Computed values

formula; symmetry; method; K0 [GPa]; lab value
LuScPdB3C3Bi; R3, #146; r²SCAN; 112; -
ZnBeSe2; R3m; r2SCAN+rVV10; 73; -
Al4GeSiTe2; Cm, #8; r2SCAN+rVV10; 37; -
TiRuO4; Cmmm, #65; r²SCAN; 252; -
NbMoO2F6; C2, #5; r2SCAN+U+rVV10; 50; -
Cd2Ge2AsP3; C2, #5; r²SCAN; 70; -
Al2CO; I-42d; r2SCAN+rVV10; 169; -
Ni2Rh2Ir; C2/m, #12; r2SCAN+rVV10; 266; -
Ti2NbHgB4; P-6m2; GGA-PBEsol; 197; -
TaMoO4; P2/c, #13; r2SCAN+U; 213; -
Co2Pd3; R-3m, #166; r²SCAN; 176; -
CuSbTe2; P3m1; r²SCAN; 54; -
Mn3Bi; Cmcm, #63; r²SCAN; 62; -
HgGa2S2; P-6m2, #187; r2SCAN+rVV10; 30; -
Ca2In2O5; Pnma, #62; r²SCAN; 109; -
Nb3AlC2; P6_3/mmc, #194; r²SCAN; 213; -
cubic pyrochlore scandium digermanate; -; r2SCAN+rVV10; 239; -
AgMn4O8; Cm, #8; r²SCAN; 153; -
CaPbZr2O6; Pmc2_1, #26; r²SCAN; 115; -
Hf3(BO3)4; I-43d, #220; r²SCAN; 86; -
LaRhS3; Pnma, #62; r2SCAN+rVV10; 104; -
BaThIr2Si6; P4mm; r²SCAN; 125; -
Li4Ag2BiSb; P-4m2; r2SCAN+rVV10; 50; -
Al4Si3O12; I-42d, #122; r²SCAN; 213; -
SrCa2Co3N3; Cmmm, #65; r²SCAN; 98; -
LiAg3Si2O6; Pca21; r2SCAN+rVV10; 92; -
samarium nickel oxide; R-3c, #167; r²SCAN; 200; SmNiO3 (Pnma): bulk modulus = 167 GPa (powder, synchrotron XRD in a diamond anvil cell)
cupric telluride; P4/nmm, #129; r2SCAN+rVV10; 34; -
Lu3O4F; C2/c, #15; r²SCAN; 114; -
zirconium(IV) silicate; Cmcm, #63; r²SCAN; 110; "ZrSiO4 (zircon, I41/amd): bulk modulus = 234 GPa (single crystal, 298 K, assumed K' of 4; data considered anomalous, high-pressure X-ray diffraction)"
Nb3Mo2B12; R-3m; r²SCAN; 283; -
Hf2Ta2C2AsP; Pm, #6; r²SCAN; 216; -